{"compound": "CuHfOP", "space_group": "P4/nmm", "method": "HSE06", "calculated E_gap [eV]": 0.72}
{"compound": "Ba2ThHfO6", "space_group": "I4/m", "method": "HSE06", "calculated E_gap [eV]": 5.67}
{"compound": "CsLu2F7", "space_group": "Cmmm", "method": "HSE06", "calculated E_gap [eV]": 8.73}
{"compound": "tetragonal argentic oxide", "method": "GGA-PBE", "calculated E_gap [eV]": 0.15, "lab value": "AgO (P21/c): band gap = 1.1 eV (upper end of a quoted experimental range)"}
{"compound": "type-I clathrate Ba4Cu3Ge20", "method": "r²SCAN", "calculated E_gap [eV]": 0.00}
{"compound": "Sr2CoH5 (strontium cobalt hydride)", "space_group": "I4mm", "method": "HSE06", "calculated E_gap [eV]": 0.90}
{"compound": "K4Cd2SnAs4", "space_group": "I-42m", "method": "r²SCAN", "calculated E_gap [eV]": 0.98}
{"compound": "Cs2AgSb", "space_group": "Cmcm", "method": "HSE06", "calculated E_gap [eV]": 1.75}
{"compound": "Al(HF2)3", "space_group": "P6322", "method": "GGA-PBE", "calculated E_gap [eV]": 7.74}
{"compound": "LaAu2Sb (lanthanum gold antimonide)", "space_group": "R-3m", "system": "treated as non-magnetic", "method": "r²SCAN", "calculated E_gap [eV]": 0.00}
{"compound": "corrosive sublimate", "space_group": "Pnma", "method": "HSE06", "calculated E_gap [eV]": 4.17, "lab value": "optical gap = 4.45 eV (300 K, optical absorption edge)"}
{"compound": "Nb2Co2GaSb", "space_group": "R3m", "method": "r²SCAN", "calculated E_gap [eV]": 1.05}
{"compound": "Mo4CuB3 (molybdenum copper boride)", "space_group": "I4/mcm", "system": "treated as non-magnetic", "method": "r²SCAN", "calculated E_gap [eV]": 0.00}
{"compound": "CrAu3 intermetallic", "space_group": "Pm-3m", "method": "GGA-PBE", "calculated E_gap [eV]": 0.00}
{"compound": "Pb2RuI6 (lead ruthenium iodide)", "space_group": "P21/c", "method": "HSE06", "calculated E_gap [eV]": 2.17}
{"compound": "SmTiO3Cl", "space_group": "C2/m", "method": "HSE06", "remark": "4f levels left out", "calculated E_gap [eV]": 4.99}
{"compound": "BaCeO6SnSr", "space_group": "F-43m", "method": "r²SCAN", "calculated E_gap [eV]": 2.71}
{"compound": "CaAl2O(BO3)2", "space_group": "R-3c", "method": "r²SCAN", "calculated E_gap [eV]": 5.46}
{"compound": "PbPdBr6 (lead palladium bromide)", "space_group": "P42/m", "method": "HSE06", "calculated E_gap [eV]": 1.69}
{"compound": "K2Mo3O10", "space_group": "C2/c", "method": "r²SCAN", "calculated E_gap [eV]": 3.74}
{"compound": "BaAu7As", "space_group": "P4/nmm", "method": "r²SCAN", "calculated E_gap [eV]": 0.00}
{"compound": "Cr2Os3O10 (chromium osmium oxide)", "space_group": "P42/mnm", "method": "r2SCAN+U", "calculated E_gap [eV]": 0.00}
{"compound": "C6Li2Te", "space_group": "P-3m1", "method": "HSE06", "calculated E_gap [eV]": 0.00}
{"compound": "CsPtSn intermetallic", "space_group": "P-43m", "method": "HSE06", "calculated E_gap [eV]": 0.14}
{"compound": "Na4SrAs2 (sodium strontium arsenide)", "space_group": "R-3m", "method": "r2SCAN+rVV10", "calculated E_gap [eV]": 1.05}
{"compound": "α-Cr2O4Sr", "method": "r2SCAN+rVV10", "calculated E_gap [eV]": 2.70}
{"compound": "W2IrB7 (tungsten iridium boride)", "space_group": "P-6m2", "method": "r²SCAN", "calculated E_gap [eV]": 0.00}
{"compound": "KOCN", "space_group": "P4mm", "method": "DD-r2SCANH", "calculated E_gap [eV]": 8.24}
{"compound": "Li2ZnSiO4", "space_group": "Pmn21", "method": "HSE06", "calculated E_gap [eV]": 5.84}
{"compound": "MgMnNiGa", "space_group": "F-43m", "method": "r²SCAN", "calculated E_gap [eV]": 0.00}
{"compound": "ZrPtBe", "space_group": "P-62m", "method": "r²SCAN", "calculated E_gap [eV]": 0.00}
{"compound": "magnesium thioindate", "space_group": "P3m1", "method": "HSE06", "calculated E_gap [eV]": 0.48}